Simulation summary

formula  space group  system  theory  remark  result  observed
PtSb  -  slab cut parallel to the (10-10) plane, about 11 Å thick  revPBE  -  density of states within about 0.2 eV of the Fermi energy 0.485 states/eV per atom  -
antimony sulfide  -  isolated sheet, under -0.5% of biaxial strain in its plane  PBE  -  CBM depth below vacuum 4.90 eV  -
ScInN2  Pmmn  -  LDA  -  unit-cell edge length a 3.215 angstrom; b lattice parameter 4.523 angstrom; unit-cell parameter c 6.341 angstrom; theoretical density 6.763 g/cm^3; average nearest-neighbour interatomic distance 2.218 angstrom; minimum interatomic distance 2.181 angstrom  -
cubic Sc3In(111) surface  -  7.7 Å film  LDA  doubtful: it includes the strain energy of another functional's geometry  surface energy per unit area 1.37 J/m²  -
InGa5As6(010) surface  #8  6.1 Å film  LDA  doubtful: it includes the strain energy of another functional's geometry  surface energy per unit area 0.81 J/m²  -
TiNbGe2Si2(110) surface  #22  4.2 Å film  PBEsol  -  calculated bandgap 0.00 eV  -
antimony selenoiodide  #62  neutral Se vacancy, 24-atom cell, from the pure elements  PBE+D3(BJ)  -  formation energy E_f 1.47 eV  -
In2GaAlP4  #160  Al-site Cd, 1 in 4  PBE  -  unit-cell edge length a 4.061 angstrom; unit-cell parameter c 40.07 angstrom; doped-site bond distance d_avg, averaged over the 4 nearest neighbours 2.557 angstrom; ΔV/V (per-atom volumes) 1.233 %  -
Ca2Ni5Zn5  #164  -  MACE-MPA-0 (machine-learned potential)  -  Voigt–Reuss–Hill shear modulus 42.68 GPa; VRH-averaged elastic modulus E 109.5 GPa; stiffness matrix element C11 133.6 GPa; stiffness matrix element C12 55.47 GPa; stiffness matrix element C13 55.16 GPa; stiffness matrix element C33 161.6 GPa  -
zinc-blende ZnSe  F-43m  (110) surface, 6.0 Å film  HSE06  -  calculated bandgap 2.90 eV  bulk ZnSe (F-43m): band gap 2.69 eV (free-exciton photoluminescence at room temperature)
TiWO4  #7  -  PBE  -  volume per atom 10.3 Å3/atom  -
zinc-blende silicon carbide  -  Si-site Ga, 1 in 16  SevenNet-l3i5 (machine-learned potential)  -  substitutional energy 1.53 eV  -
rhombohedral Sb  R-3m  neutral C interstitial, 32-atom cell, from the pure elements  LDA  doubtful: it includes the strain energy of another functional's geometry  formation energy E_f 4.20 eV  -
B2 nickel monoaluminide(110) surface  #221  12.1 Å film  RPBE  doubtful: it includes the strain energy of another functional's geometry  surface energy per unit area 1.36 J/m²  -
Sc2InN3  #164  In-site Sn, 1 in 8  PBEsol  -  substitutional energy 0.22 eV  -
platinum disulfide  #164  isolated sheet, 2 layers  PBE+D3(BJ)  -  IP 5.51 eV  -
platinum tetrafluoride  #43  -  PBE  -  volume per atom 13.7 Å3/atom  volume 12.71 Å³/atom (293 K, diffraction)
Ta2O5  Pbam  -  PBE  -  volume per atom 18.0 Å3/atom  Ta2O5 (Pmmm): volume 12.73 Å³/atom (diffraction)
FeCoNi(11-20) surface  #156  4.9 Å film  PBEsol  -  average nearest-neighbour interatomic distance 2.368 angstrom; geometric slab thickness excluding atomic radii 3.677 angstrom; minimum interatomic distance 2.344 angstrom  -
TiTaRu2  P4/mmm  (110) surface, 4.3 Å film  LDA  doubtful  density of states within about 0.2 eV of the Fermi energy 0.809 states/eV per atom  -
BeCoNiGe(110) surface  #216  5.8 Å film  PBEsol  -  average nearest-neighbour interatomic distance 2.298 angstrom; geometric slab thickness excluding atomic radii 4.345 angstrom; minimum interatomic distance 2.225 angstrom  -
GaAl2PAs2  #156  neutral Li in an interstitial position, 24-atom cell, from the pure elements  WC  doubtful: it includes the strain energy of another functional's geometry  formation energy E_f 0.23 eV  -
IrCoGe2  P21  (100) surface, 9.5 Å film  PET-OMat-S (machine-learned potential)  -  surface energy per unit area 1.33 J/m²  -
TaNbP2(100) surface  #44  9.9 Å film  HSE06  -  work function Φ 4.77 eV  -
GeC7  #215  neutral Li in an interstitial position, 32-atom cell, Ge-rich  SevenNet-0 (machine-learned potential)  -  formation energy E_f 4.51 eV  -
SnGeO4  Cmmm  (010) surface, 9.8 Å film  HSE06@PBE  -  IP 8.51 eV  -
CdHg2SeTe2(11-20) surface  #156  9.2 Å film  r2SCAN  -  IP 5.37 eV  -
zinc-blende iron mononitride(110) surface  #216  10.5 Å film  vdW-DF-cx  doubtful  work function Φ 5.27 eV  -
Y2AlGaO6  #146  -  MACE-MPA-0 (machine-learned potential)  -  stiffness matrix element C44 80.12 GPa; highest zone-center phonon frequency of the computed cell 703.4 1/cm; polycrystalline Poisson's ratio ν (Hill average) 0.237; v_L (polycrystal) 6.337 km s⁻¹; v_t (polycrystal) 3.720 km s⁻¹; elastic Debye temperature θ_D 551.9 K  -
Zn2SSe(11-20) surface  #160  7.8 Å film  HSE06  -  CBM depth below vacuum 3.17 eV  -
SnSiGe2  R3m  neutral Ge vacancy (next to 1 Si and 3 Sn), 28-atom cell  PBEsol  -  density of states within about 0.4 eV of the Fermi energy 0.222 states/eV per atom  -
GeSc2Se2Te2  Imm2  (100) surface, 8.3 Å film  SevenNet-0 (machine-learned potential)  -  surface energy per unit area 0.15 J/m²  -